Computed values

BiSbSeTe₂, bromine replacing tellurium (next to 3 Bi) in a sheet, dopant: Br, 7.14% by HSE06 -> maximum local spin moment 0.043 μB
H₂MnPCO₆ (C2/m) by r2SCAN+rVV10 -> maximum local spin moment 4.434 μB
SrRuFeO₆ (11-20) surface (P312), t_film = 5.0 Å by PBEsol+SOC -> maximum local spin moment 2.890 μB, largest absolute orbital contribution to an atom's magnetic moment 0.015 μB
Mn₂TiCrTe₆ (R3) by HSE06 -> maximum local spin moment 4.488 μB
BaMnPtO6 (P312), (11-20) surface, 5.1 Å film by HISS (remark: doubtful: the cells may be in different spin or electronic states, so their differences needn't come from the stated change) -> maximum local spin moment 1.872 μB
delafossite AgInO2 (R-3m), Bi substituting for Ag, 1 in 7 by HSE06 (remark: doubtful: differences from other cells or methods may come from unequal k-meshes, smearings or other settings) -> maximum local spin moment 0.645 μB
Li₈Mn₄Br₁₅Cl (Imm2) by r²SCAN -> maximum local spin moment 4.608 μB
KNaPuCl₆ (Cm) by TASK -> maximum local spin moment 4.418 μB
Li2ReBr6 (P-31m), sheet, 1 layer by GGA-PBEsol (remark: not the ground state) -> maximum local spin moment 2.544 μB
VSe₂ (Cmce), isolated sheet, 2-layer slab by HSE06+D3(BJ) -> maximum local spin moment 1.353 μB
NaFeGe₂O₆ pyroxene by GGA-PBEsol (remark: not the ground state) -> maximum local spin moment 3.868 μB; vs measured: ordered moment = 2.55 μB (monoclinic pyroxene, for Fe, 1.6 K, incommensurate helical model, not yet saturated, neutron powder diffraction)
VCl₃ (P-31m), isolated sheet, 1 ML by HSE06+D3 -> maximum local spin moment 1.888 μB
PuCl3 (P63/m) by LDA+U -> maximum local spin moment 4.781 μB
NpAl₃ (Pm-3m) by r²SCAN -> maximum local spin moment 3.526 μB; vs measured: ordered moment = 1.3 μB (polycrystal, for Np, neutron diffraction and 237Np Mössbauer spectroscopy)
HfCrRuAl (110) surface (F-43m), t_film = 19.8 Å by HSE06 (remark: doubtful) -> maximum local spin moment 3.712 μB
Mn₂InTaO₆ (R3) by TM -> maximum local spin moment 4.401 μB
FeBiO₄ (Cmmm), neutral oxygen vacancy (4-fold site), simulation box of 24 atoms by HSE12 -> maximum local spin moment 4.236 μB
ScNiF5 (C2/c) by r2SCAN+rVV10 (remark: not the ground state) -> maximum local spin moment 1.764 μB
Sr₂MnTeO₆ (100) surface (I4/m), t_film = 5.6 Å by HSE06 (remark: not the ground state) -> maximum local spin moment 2.613 μB
K₅CoPoO₂ (P4/mmm) by r2SCAN+rVV10 -> maximum local spin moment 1.754 μB
FeAsO4 (C2) by LDA -> maximum local spin moment 3.991 μB; vs measured: FeAsO4 (P21/c): ordered moment = 4.01 μB (for Fe, 4.2 K, time-of-flight neutron powder diffraction)
spinel HgCr₂O₄ by GAM -> maximum local spin moment 3.052 μB; vs measured: ordered moment = 1.74 μB (for Cr, assuming a single magnetic phase, at a low temperature, by neutron diffraction, on a polycrystal)
LaFeAl2O6 (R3) by rSCAN (remark: not the ground state) -> maximum local spin moment 4.063 μB
SrCoSeO₆ (11-20) surface (P312), t_film = 7.3 Å by GGA-PBEsol -> maximum local spin moment 1.685 μB